How well do first-principles methods describe Na6Si2Se7 (C2/c)?

Volume
- expt.: 25.80 Å³/atom (diffraction)
- calculated, r2SCAN meta-GGA: 25.61 Å³/atom
- calculated, r2SCAN+rVV10: 25.15 Å³/atom